DFT results

compound, symmetry, system, measured, method, cell volume per atom [Å3/atom]
Al2In3As3Sb2, R3m, +3% equibiaxial strain in (10-10), -, HSE06, 29.9
9R-barium ruthenate, -, uniaxial strain ∥ [0001]: +0.8%, unstrained BaRuO3 (R-3m): volume = 13.78 Å³/atom (diffraction), r²SCAN, 13.8
AlB2N2P, I-4m2, -, -, LDA, 9.1
SnInV4C2, P-6m2, -, -, PET-MAD-S 1.6 (machine-learned potential), 13.4
Rh5Ti, Cmmm, uniaxial strain ∥ [001]: +2%, -, r²SCAN, 14.0
AlFeRuHf, F-43m, -, -, PBEsol, 14.2
AgCaP, P6_3/mmc, -, AgCaP (P-62m): volume = 19.93 Å³/atom (diffraction), PBEsol, 20.2
SnGe5N8, F-43m, -1.6% equibiaxial strain in (001), -, PBEsol, 10.4